DFT results

LDA+U predicts that NaCoF4 [Cmmm] has a total magnetic moment per atom of 0.67 μB per atom.
HSE06@PBE predicts that Ga3PAs2 [P63mc] (+1.6% biaxial strain in the (10-10) plane) has a theoretical band-gap energy of 1.31 eV.
PBEsol predicts that ordered Hf0.5Zr0.25Ti0.25Si [Pm] (+1.5% equibiaxial strain in (100), other strain components zero) has a mean density of states in a window of roughly ±0.2 eV centred on EF of 0.263 states/eV per atom, a ΔE vs. the undeformed cell of 8.039 meV/atom and a mean in-plane stress σ∥ (positive = tensile) of 5.196 GPa.
LDA predicts that GeSi3 [R3m] (at 2 GPa) (remark: without LO-TO splitting) has a highest-frequency Γ mode without LO–TO splitting of 514 cm^-1. In experiments on Si0.75Ge0.25 (diamond-type random alloy, Fd-3m), the highest zone-centre phonon is 502 cm⁻¹ (film, 300 K, Raman scattering).
PBEsol predicts that NbMoGe2Si2 [Pm] (+1.5% equibiaxial strain in (001), other strain components zero) has a mean density of states in a window of roughly ±0.4 eV centred on EF of 0.350 states/eV per atom.
vdW-DF-cx gives a 2D sheet of ordered W0.5Mo0.5O3 (remark: doubtful) an ionisation energy of 8.16 eV.
r²SCAN+rVV10 gives ordered Mg0.5Zn0.5O [R3m] (+1% biaxial strain parallel to (10-10)) a theoretical band-gap energy of 2.00 eV. Experiment gives Mg0.5Zn0.5O (alloy, P63mc) a band gap of 4.5 eV (film).
PBEsol predicts that CoAg3 [Pmm2] (uniaxial [100] strain of +3%, laterally clamped) has a mean density of states in a window of roughly ±0.2 eV centred on EF of 1.050 states/eV per atom, a spin polarisation of the electronic states near the Fermi level of -74.99 %, a largest atomic spin magnetic moment of 1.753 Bohr magnetons, a ΔE vs. the undeformed cell of 8.741 meV/atom and a longitudinal stress in uniaxial tension (+) or compression (−) of 5.753 GPa.
PBEsol predicts that ordered Hg0.5Zn0.5S0.5Te0.5 [R3m] has a mean density of states in a window of roughly ±0.2 eV centred on EF of 0.063 states/eV per atom.
MACE-MPA-0+D3(BJ) (machine-learned potential) gives SrMgHfTiO6 [F-43m] a V/N of 12.5 Å³ per atom.
r2SCAN gives YPtBi [F-43m] (+1.6% uniaxial strain along [001]) (remark: without LO-TO splitting) a highest-frequency Γ mode without LO–TO splitting of 162 cm^-1.
PBEsol predicts that InGaO3 [R32] (+3% biaxial strain parallel to (10-10)) has a theoretical band-gap energy of 1.26 eV. As measured, unstrained InGaO3 (β-Ga2O3 type, C2/m) has a band gap of 3.3 eV (approximate).
PET-MAD-S 1.6 (machine-learned potential) predicts that TiS2 [P4_2/nmc] (under 8 GPa) has a lowest q = 0 optical phonon frequency ν_opt (minus sign if imaginary) of -118.8 cm^-1.
PBEsol gives TiMoCo2Si2 [Pmc2_1] (under 4 GPa) a lattice constant a of 3.577 Å, a unit-cell parameter b of 6.842 Å, a length of lattice vector c of 6.001 Å, a mass per unit volume of 7.188 g cm⁻³, a ⟨dNN⟩ of 2.338 Å and a shortest Mo nearest-neighbour distance of 2.520 Å.
PBEsol predicts that wurtzite MgO [P63mc] (+1.6% uniaxial strain along [11-20], other dimensions held) has a static dielectric constant of 6.2. Experimentally, unstrained MgO (phase not stated) has a static permittivity of 9.6 (80 K, at 10-1000 GHz).
r2SCAN gives Sr2MgMn2F10 [C2/m] a total magnetic moment per atom of 0.00 μB per atom.
PBE+D3(BJ) gives rock-salt CdS a formation enthalpy of -0.65 eV/atom. In experiments on CdS (greenockite, P63mc), the formation enthalpy is -149.6 kJ/mol (298.15 K).
r2SCAN gives wurtzite GaBi [P63mc] (remark: doubtful) a mean density of states in a window of roughly ±0.2 eV centred on EF of 0.033 states/eV per atom.
AM05 predicts that K2PbO3 [Cmcm] has an average electron effective mass of 0.46 m_e.
r2SCAN gives Hf2CSi [Pmmn] a V/N of 15.7 Å³ per atom.
PET-OMat-S (machine-learned potential) predicts that ordered Hf0.25Ti0.75Si0.5Ge0.5 [Pmmm] (remark: without LO-TO splitting) has a highest-frequency Γ mode without LO–TO splitting of 334 cm^-1.
PBE predicts that Ti7Nb2 [P-6m2] (uniaxial [0001] strain of +1.6%, laterally clamped) has a ⟨dNN⟩ of 2.727 Å, a shortest Ti nearest-neighbour distance of 2.676 Å and a d_max from Ti to its first coordination shell of 3.040 Å.
PBE gives Si2GeN4 [P2_1/m] a V/N of 11.4 Å³ per atom.
r2SCAN gives TiRuO3 [R3c] (-1% biaxial strain parallel to (0001)) a theoretical band-gap energy of 0.54 eV.